First-principles data

GGA-PBEsol gives V4NbC4 [I4/m] (remark: without LO-TO splitting) a highest zone-center phonon of 713 cm-1.
r²SCAN gives tetragonal zircon BVO (-0.8% uniaxial strain along [100]) (remark: without LO-TO splitting) a highest zone-center phonon of 880 cm-1. In experiments on unstrained BiVO4 (I41/amd), the highest zone-centre phonon is 858 cm⁻¹ (Raman).